At the DFT-HSE06 level, KAcO2 (R-3m) shows a calculated E$_{gap}$ of 4.54 eV. At the DD-r2SCANH with spin-orbit coupling level, monoclinic Ra$_2$LaTaO$_6$ (C2/m, no. 12) shows a calculated E$_{gap}$ of 5.91 eV. At the evGW0 level, Y2MgO4 (Fd-3m) shows a calculated E$_{gap}$ of 6.68 eV. At the DFT-HSE06 level, cubic Al$_4$C$_3$ (Fd$\bar{3}$m, no. 227) shows a calculated E$_{gap}$ of 1.89 eV. Measurements on Al4C3 (R-3m) find a band gap of 2.3 eV (single crystal, optical absorption). According to DFT-HSE06, rhombohedral LaOF (R$\bar{3}$m, no. 166) has a calculated E$_{gap}$ of 5.85 eV. At the DFT-HSE06 level, tetragonal HgCd(SeCN)$_4$ (I$\bar{4}$, no. 82) shows a calculated E$_{gap}$ of 3.25 eV. According to an optimally tuned hybrid with spin-orbit coupling, monoclinic Na$_2$TeO$_3$ (P2$_1$/c, no. 14) has a calculated E$_{gap}$ of 5.42 eV. At the DFT-HSE06 level, orthorhombic ZnAu$_2$O$_4$ (Fddd, no. 70) shows a calculated E$_{gap}$ of 2.52 eV. According to DFT-r2SCAN, monoclinic BaMgS$_4$ (P2$_1$/c, no. 14) has a calculated E$_{gap}$ of 2.05 eV. At the DFT-HSE06 level, tetragonal RbInSi$_2$S$_6$ (I4/mcm, no. 140) shows a calculated E$_{gap}$ of 4.03 eV. According to DFT-HSE06, rhombohedral Pb$_2$TeI$_2$ (R$\bar{3}$m, no. 166) has a calculated E$_{gap}$ of 1.99 eV. At the DFT-r2SCAN level, cubic SrRh$_2$Pb (Fm$\bar{3}$m, no. 225) shows a calculated E$_{gap}$ of 0.00 eV. According to DFT-HSE06, orthorhombic CsMgAlF$_6$ (Imma, no. 74) has a calculated E$_{gap}$ of 9.26 eV. According to DFT-HSE06, trigonal Sr(OH)$_2$ (P$\bar{3}$m1, no. 164) has a calculated E$_{gap}$ of 5.57 eV. At the r2SCAN+rVV10 level, tetragonal KTlI$_2$ (P4/mmm, no. 123) shows a calculated E$_{gap}$ of 2.21 eV. According to DFT-HSE06, cubic NaTlSe (F$\bar{4}$3m, no. 216) has a calculated E$_{gap}$ of 1.47 eV. At the DFT-HSE06 level, monoclinic CaSb$_2$O$_4$ (C2/m, no. 12) shows a calculated E$_{gap}$ of 3.67 eV. According to DFT-HSE06, monoclinic CsB(OH)$_4$·2H$_2$O (C2, no. 5) has a calculated E$_{gap}$ of 6.97 eV. According to DFT-r2SCAN, cubic Ce$_4$PdTl$_{12}$ (Im$\bar{3}$m, no. 229) has a calculated E$_{gap}$ of 0.00 eV. At the DFT-HSE06 level, monoclinic CdGeSiO$_5$ (P2$_1$, no. 4) shows a calculated E$_{gap}$ of 4.40 eV. At the DFT-HSE06 level, rhombohedral BiInO$_3$ (R3c, no. 161) shows a calculated E$_{gap}$ of 4.26 eV. At the DD-r2SCANH level, triclinic S$_3$O$_8$ (P1, no. 1) shows a calculated E$_{gap}$ of 9.01 eV. At the DFT-r2SCAN level, Ba5Ca3Nb9O27 (R3) shows a calculated E$_{gap}$ of 0.00 eV. At the r2SCAN+rVV10 level, monoclinic Na$_8$PdBi$_7$Sb$_2$ (Pm, no. 6) shows a calculated E$_{gap}$ of 0.00 eV. According to evGW0, triclinic NaPdPCl$_6$ (P1, no. 1) has a calculated E$_{gap}$ of 4.68 eV. According to DFT-r2SCAN, Hf3TiO8 (I-42m) has a calculated E$_{gap}$ of 3.88 eV. At the DFT-HSE06 level, tetragonal ThOSe (P4/nmm, no. 129) shows a calculated E$_{gap}$ of 1.61 eV. Experimentally, it has a band gap of 1.65 eV (single crystal, single-crystal optical absorption). According to DFT-r2SCAN, monoclinic ScAu$_4$ (P2$_1$/m, no. 11) has a calculated E$_{gap}$ of 0.00 eV. At the DFT-HSE06 level, trigonal Sr$_3$CaNb$_2$O$_9$ (P$\bar{3}$c1, no. 165) shows a calculated E$_{gap}$ of 4.63 eV. At the DFT-HSE06 level, KAuS (Pmma) shows a calculated E$_{gap}$ of 2.06 eV. At the r2SCAN+rVV10 level, orthorhombic Cu$_2$CdSiSe$_4$ (Pmn2$_1$, no. 31) shows a calculated E$_{gap}$ of 0.82 eV. At the DFT-HSE06 level, Na2BaSnS4 (I-42m) shows a calculated E$_{gap}$ of 3.65 eV. In the lab, Na2BaSnS4 (I-42d) shows a band gap of 3.27 eV (powder).